Simulation summary

formula & space group & expt. & theory & result \\
\hline
Y2SnSe & I41/amd & - & r²SCAN+rVV10, harmonic & lowest phonon among the waves that double the cell (negative if imaginary) by r2SCAN 47 cm⁻¹; highest phonon at Γ without the LO shift by r2SCAN 195 cm⁻¹; lowest optical phonon at Γ (negative if imaginary) by r2SCAN 68 cm⁻¹; mean phonon frequency by r2SCAN 133 cm⁻¹; zero-point energy by r2SCAN 24.7 meV per atom; ratio of the lowest phonon gap's upper edge to its lower (1 if there is no gap) by r2SCAN 1 \\
SrPtAs & P2$_1$3 & - & r²SCAN+rVV10, harmonic & lowest phonon among the waves that double the cell (negative if imaginary) by r2SCAN 38 cm⁻¹; highest phonon at Γ without the LO shift by r2SCAN 253 cm⁻¹; lowest optical phonon at Γ (negative if imaginary) by r2SCAN 51 cm⁻¹; mean phonon frequency by r2SCAN 130 cm⁻¹; zero-point energy by r2SCAN 24.1 meV per atom; ratio of the lowest phonon gap's upper edge to its lower by r2SCAN with dispersion forces (1 if there is no gap) 1.08 \\
BiSb$_3$Se$_6$ & P2$_1$/m & - & r²SCAN+rVV10, harmonic & lowest phonon among the waves that double the cell (negative if imaginary) by r2SCAN 9 cm⁻¹; highest phonon at Γ without the LO shift by r2SCAN 213 cm⁻¹; lowest optical phonon at Γ (negative if imaginary) by r2SCAN 21 cm⁻¹; mean phonon frequency by r2SCAN 110 cm⁻¹; zero-point energy by r2SCAN 20.4 meV per atom; ratio of the lowest phonon gap's upper edge to its lower by r2SCAN with dispersion forces (1 if there is no gap) 1 \\
GaAlSbAs & R3m & - & r²SCAN+rVV10, harmonic & lowest phonon among the waves that double the cell (negative if imaginary) by r2SCAN 45 cm⁻¹; highest phonon at Γ without the LO shift by r2SCAN 364 cm⁻¹; lowest optical phonon at Γ (negative if imaginary) by r2SCAN 55 cm⁻¹; mean phonon frequency by r2SCAN 190 cm⁻¹; zero-point energy by r2SCAN 35.3 meV per atom; ratio of the lowest phonon gap's upper edge to its lower (1 if there is no gap) by r2SCAN 1.37 \\
Ba$_3$Zn$_2$Sb$_4$ & C2/m & - & r²SCAN+rVV10, harmonic & lowest phonon among the waves that double the cell (negative if imaginary) by r2SCAN 31 cm⁻¹; highest phonon at Γ without the LO shift by r2SCAN 183 cm⁻¹; lowest optical phonon at Γ (negative if imaginary) by r2SCAN 51 cm⁻¹; mean phonon frequency by r2SCAN 98 cm⁻¹; zero-point energy by r2SCAN 18.2 meV per atom; ratio of the lowest phonon gap's upper edge to its lower (1 if there is no gap) by r2SCAN 1.15 \\
Ba3Zn2Ga4 & P-6m2 & - & r²SCAN+rVV10, harmonic & lowest phonon among the waves that double the cell (negative if imaginary) by r2SCAN 8 cm⁻¹; highest phonon at Γ without the LO shift by r2SCAN 208 cm⁻¹; lowest optical phonon at Γ (negative if imaginary) by r2SCAN 17 cm⁻¹; mean phonon frequency by r2SCAN 106 cm⁻¹; zero-point energy by r2SCAN 19.6 meV per atom; ratio of the lowest phonon gap's upper edge to its lower (1 if there is no gap) by r2SCAN 1 \\
BiAl2Se4 & P4/nnc & - & r²SCAN+rVV10, harmonic & lowest phonon among the waves that double the cell (negative if imaginary) by r2SCAN 24 cm⁻¹; highest phonon at Γ without the LO shift by r2SCAN 449 cm⁻¹; lowest optical phonon at Γ (negative if imaginary) by r2SCAN 34 cm⁻¹; mean phonon frequency by r2SCAN 181 cm⁻¹; zero-point energy by r2SCAN 33.7 meV per atom; ratio of the lowest phonon gap's upper edge to its lower by r2SCAN with dispersion forces (1 if there is no gap) 1.378 \\
CsAg2NbSe4 & Ama2 & - & r²SCAN+rVV10, harmonic & lowest phonon among the waves that double the cell (negative if imaginary) by r2SCAN -12 cm⁻¹; highest phonon at Γ without the LO shift by r2SCAN 316 cm⁻¹; lowest optical phonon at Γ (negative if imaginary) by r2SCAN 23 cm⁻¹; top of the phonon spectrum by r2SCAN 321 cm⁻¹; most imaginary phonon (negative, or 0 if there is none) by r2SCAN -12 cm⁻¹ \\
ordered Mg$_{0.5}$Zn$_{0.5}$S & Pmn2$_1$ & - & r²SCAN+rVV10, harmonic & lowest phonon among the waves that double the cell (negative if imaginary) by r2SCAN 40 cm⁻¹; highest phonon at Γ without the LO shift by r2SCAN 370 cm⁻¹; lowest optical phonon at Γ (negative if imaginary) by r2SCAN 80 cm⁻¹; mean phonon frequency by r2SCAN 233 cm⁻¹; zero-point energy by r2SCAN 43.4 meV per atom; ratio of the lowest phonon gap's upper edge to its lower (1 if there is no gap) by r2SCAN 1.04 \\
chalcopyrite LiGaTe$_2$ & - & highest zone-centre phonon 340 cm⁻¹ (Raman and infrared spectra) & r²SCAN+rVV10, harmonic & lowest phonon among the waves that double the cell (negative if imaginary) by r2SCAN 31 cm⁻¹; highest phonon at Γ without the LO shift by r2SCAN 324 cm⁻¹; lowest optical phonon at Γ (negative if imaginary) by r2SCAN 49 cm⁻¹; mean phonon frequency by r2SCAN 168 cm⁻¹; zero-point energy by r2SCAN 31.3 meV per atom; ratio of the lowest phonon gap's upper edge to its lower (1 if there is no gap) by r2SCAN 1.13 \\
zincospiroffite (Zn$_2$Te$_3$O$_8$) & - & - & r²SCAN+rVV10, harmonic & lowest phonon among the waves that double the cell (negative if imaginary) by r2SCAN 25 cm⁻¹; highest phonon at Γ without the LO shift by r2SCAN 755 cm⁻¹; lowest optical phonon at Γ (negative if imaginary) by r2SCAN 50 cm⁻¹; mean phonon frequency by r2SCAN 333 cm⁻¹; zero-point energy by r2SCAN 61.9 meV per atom; ratio of the lowest phonon gap's upper edge to its lower (1 if there is no gap) by r2SCAN 1.03 \\
PdSbAs & P2$_1$3 & - & r²SCAN+rVV10, harmonic & lowest phonon among the waves that double the cell (negative if imaginary) by r2SCAN 55 cm⁻¹; highest phonon at Γ without the LO shift by r2SCAN 223 cm⁻¹; lowest optical phonon at Γ (negative if imaginary) by r2SCAN 78 cm⁻¹; mean phonon frequency by r2SCAN 158 cm⁻¹; zero-point energy by r2SCAN 29.5 meV per atom; ratio of the lowest phonon gap's upper edge to its lower (1 if there is no gap) by r2SCAN 1 \\
CuAu-I ordered InGaAs2 & P-4m2 & - & r²SCAN+rVV10, harmonic & lowest phonon among the waves that double the cell (negative if imaginary) by r2SCAN 45 cm⁻¹; highest phonon at Γ without the LO shift by r2SCAN 247 cm⁻¹; lowest optical phonon at Γ (negative if imaginary) by r2SCAN 63 cm⁻¹; mean phonon frequency by r2SCAN 163 cm⁻¹; zero-point energy by r2SCAN 30.3 meV per atom; ratio of the lowest phonon gap's upper edge to its lower by r2SCAN with dispersion forces (1 if there is no gap) 1 \\
KGaTe2 & I-42d & - & r²SCAN+rVV10, harmonic & lowest phonon among the waves that double the cell (negative if imaginary) by r2SCAN -25 cm⁻¹; highest phonon at Γ without the LO shift by r2SCAN 217 cm⁻¹; lowest optical phonon at Γ (negative if imaginary) by r2SCAN 35 cm⁻¹; top of the phonon spectrum by r2SCAN 237 cm⁻¹; most imaginary phonon (negative, or 0 if there is none) by r2SCAN -25 cm⁻¹ \\
ZnAlSbTe & R3m & - & r²SCAN+rVV10, harmonic & lowest phonon among the waves that double the cell (negative if imaginary) by r2SCAN 37 cm⁻¹; highest phonon at Γ without the LO shift by r2SCAN 324 cm⁻¹; lowest optical phonon at Γ (negative if imaginary) by r2SCAN 47 cm⁻¹; mean phonon frequency by r2SCAN 164 cm⁻¹; zero-point energy by r2SCAN 30.5 meV per atom; ratio of the lowest phonon gap's upper edge to its lower (1 if there is no gap) by r2SCAN 1.1 \\